Calculations on 2-MnP4 (P-1) with rVV10 yield a local spin moment on Mn of 0.00 μ_B.

Calculations on Pb2MnO4 (P-421c) with HSE06+D3 yield a local spin moment on Mn of 2.57 μ_B.

With BLYP, we obtain for hexagonal MnPtGa (P6_3/mmc) a local spin moment on Mn of 3.72 μ_B.

With PBE+D3, we obtain for orthorhombic perovskite NaMnF3 a local spin moment on Mn of 4.14 μ_B.

With r²SCAN, we obtain for α-MnMoO4 (C2/m) a local spin moment on Mn of 4.07 μ_B.

As measured, MnWO4 (P2/c) has an ordered moment of 4.42 μB (for Mn). With HSEsol, we obtain for monoclinic MnWO4 (P2/c) a local spin moment on Mn of 4.15 μ_B.

With PBE+U, we obtain for spessartine garnet Mn3Al2Si3O12 a local spin moment on Mn of 4.36 μ_B.

With rev-vdW-DF2, we obtain for Mn2Al3Si3O11(OH)3 (P21/m) a local spin moment on Mn of 4.15 μ_B.

As measured, LiMnPO4 (Pnma) has an ordered moment of 4.29 μB (for Mn). With r²SCAN0, we obtain for olivine LiMnPO4 a local spin moment on Mn of 4.28 μ_B.

Measurements on Mn2VGa (Fm-3m) find an ordered moment of -1.28 μB (for Mn, 295 K, neutron diffraction at room temperature) and an ordered moment of 0.71 μB (for V, 295 K, neutron diffraction at room temperature). With revTPSS, we obtain for L21 Mn2VGa a local spin moment on Mn of 1.40 μ_B and a local spin moment on V of 0.78 μ_B.

Measurements on BiMnO3 (monoclinic perovskite, C2) find an ordered moment of 3.2 μB (for Mn, 20 K, neutron powder diffraction). With BEEF-vdW, we obtain for monoclinic BiMnO3 (C2/c) a local spin moment on Mn of 3.67 μ_B.

Experiment gives MnNi (ordered, alternate (001) Ni and Mn layers) an ordered moment of 4 μB (for Mn, neutron diffraction). Calculations on tetragonal MnNi (P4/mmm) with rev-vdW-DF2 yield a local spin moment on Mn of 2.96 μ_B and a local spin moment on Ni of 0.00 μ_B.